Computed values

compound  space group  system  theory  computed band gap Eg [eV]  experimental value
Cs2TlBiBr6  Fm-3m  -2.25% biaxial strain in the (001) plane, other dimensions held  PBE  1.4  -
ReFe9  P-6m2  -  LDA  0.0  -
cadmoselite (CdSe)  -  -  PBE  0.5  band gap = 1.74 eV (hexagonal)
monoclinic Si₃Ge₃N₈  #6  -  PBE  3.2  -
cubic GeSiO₄  #216  -  PBEsol  4.3  -
tetragonal AuBi  #129  on the lattice of InBi  PBE+D3(BJ)  0.0  -
Sb₂Ge₃O₉  -  nanosheet, +0.5% uniaxial strain in its plane, at right angles to a shortest lattice vector  PBE0@PBE  6.3  -
Ag3Cu3Sn2  P-6m2  -2.4% uniaxial strain along [1-100]  PBEsol  0.0  -
monoclinic CdZnW₂O₈  #3  -3% biaxial strain in the (001) plane, other dimensions held  PBE0@PBE  5.4  -
rutile SnO₂  -  +2% biaxial strain in the (001) plane  GW (G0W0@PBE)  1.6  unstrained SnO2 (P42/mnm): band gap = 3.5 eV (approximate)
SbBN2  P-6m2  -  HSEsol  0.0  -
hexagonal Hf₃Si₃N₈  #174  -  PBE  2.2  -
CaCdCo4O8  F-43m  -  HSE06  3.7  -
rock-salt AgBr  -  -1% biaxial strain in the (111) plane  PBEsol  0.5  unstrained AgBr (Fm-3m): band gap = 2.5 eV (powder, UV-vis diffuse reflectance)
monoclinic In₃YAl₂N₆  #8  -  HSE06@PBE  1.8  -
rhombohedral InGaO₃  #161  on the lattice of InAlO3  PBE  2.3  unstrained InGaO3 (β-Ga2O3 type, C2/m): band gap = 3.3 eV (approximate)
cubic BaTiO₃  -  +0.75% shear strain between [001] and [110]  PBEsol  1.7  unstrained BaTiO3 (Pm-3m): band gap = 3.41 eV (thermal gap from high-temperature equilibrium conductivity (above 600 C), conductivity minimum vs PO2)
orthorhombic Nb₂WRuO₈  #35  -  vdW-DF-cx  0.1  -
orthorhombic CdMnZnS₃  #44  +1.5% biaxial strain in the (001) plane  PBEsol  1.3  -
tetragonal CuZn₂ScSe₄  #121  -  HSE06  2.5  -
orthorhombic CaMgNH  #74  -  PBE0@PBE  3.8  -
MnZn5Te6  P3m1  -  PBEsol  0.3  -
monoclinic TaW₆  #12  -3.6% biaxial strain in the (001) plane, other dimensions held  r²SCAN+SOC  0.0  -
Ruddlesden-Popper Sr₂SnO₄  #139  +2.4% biaxial strain in the (100) plane  r²SCAN+D3(BJ)  3.3  unstrained Sr2SnO4 (Cmce): optical gap = 4.6 eV (roughly, at an unstated temperature, by optical absorption)
tetragonal InAlP₂  #115  +0.8% uniaxial strain along [001]  HSE06@PBE  2.2  Al0.5In0.5P (alloy, F-43m): smallest direct gap = 2.69 eV (film, 5 K)
trigonal Zr₂MoN₃  #164  -0.8% uniaxial strain along [0001]  LDA  0.0  -
hexagonal BN  -  -  GW (G0W0@PBE)  5.1  band gap = 5.97 eV (hexagonal, single crystal)
orthorhombic MgCdZn₂O₄  #38  -  r²SCAN+D3(BJ)  1.2  -
elpasolite (K₂NaAlF₆)  -  +2% biaxial strain in the (110) plane  HSE06@PBE  9.2  -
MgZnO2  Ama2  -  HSE06@PBE  3.5  Mg0.5Zn0.5O (alloy): band gap = 4.5 eV (film, metastable solid solution)
SnGe  Pmm2  -  PBE  0.0  -
rhombohedral HgZnSe₂  #160  +2% biaxial strain in the (0001) plane  optB86b-vdW  0.0  -